Ca₂ZnO₃ (C2/m)
functional: r²SCAN
density: 4.349 g/cm³
mean distance to the nearest neighbour: 2.257 Å
lattice constant a: 5.674 Å
lattice constant b: 9.848 Å
lattice constant c: 5.614 Å
β of the conventional cell: 109.6 °

NiCN₂ (nickel carbodiimide) (P6̄m2), under an applied pressure of 4 GPa
functional: PBEsol+DMFT
largest lasting moment of a d shell in the paramagnet: 1.631 μB
largest instantaneous moment of a d shell: 1.743 μB

V₂O (P3̄m1)
functional: PET-MAD-S 1.6 (machine-learned potential)
remark: without LO-TO splitting
top optical phonon: 547 cm⁻¹

AlB2-type WB2 (P6/mmm)
functional: OFR2
volume: 8.8 Å³ per atom
observed: volume = 8.03 Å³/atom (diffraction)

ordered Sn₀.₁₂₅Si₀.₈₇₅C (R3m)
functional: PBEsol
energy of formation: -0.07 eV per atom

InAl2NAs2 (P3m1), -3% biaxial strain in the (0001) plane
functional: SCAN0
volume: 18.7 Å³ per atom

TlCu₃O₂ (P2), under an applied pressure of 20 GPa
functional: r²SCAN
remark: without LO-TO splitting
top optical phonon: 701 cm⁻¹

ordered HgSe₀.₂₅Te₀.₇₅ (R3̄m)
functional: HSE06
calculated band gap: 0.00 eV

MoNi₃Al₂ (P4/mmm)
functional: r²SCAN
lowest optical phonon at the zone centre (negative if imaginary): 131.8 cm⁻¹

ordered Mg₀.₂₅Hg₀.₂₅Zn₀.₅Se (R3m), in the MgHgZn₂S₄ lattice
functional: r2SCAN0+SOC
calculated band gap: 2.48 eV

TaHfSi (Fmmm)
functional: PBEsol
energy of formation: -0.70 eV per atom

Zr₂AgIn (P4/mmm)
functional: r²SCAN
volume: 20.8 Å³ per atom

HfNb₂VN₄ (P3m1)
functional: HSE12+SOC
density of states within about 0.2 eV of the Fermi level: 0.164 states/eV per atom

Hf₃InN (Cmcm)
functional: r²SCAN
density of states within about 0.4 eV of the Fermi level: 0.460 states/eV per atom

Ag₂InSnSb₂ (R3m), -2.25% uniaxial deformation along [0001], cell otherwise fixed
functional: PBEsol
remark: without LO-TO splitting
top optical phonon: 147 cm⁻¹

Na3LuI6 (R3)
functional: PBEsol
calculated smallest direct gap: 3.616 eV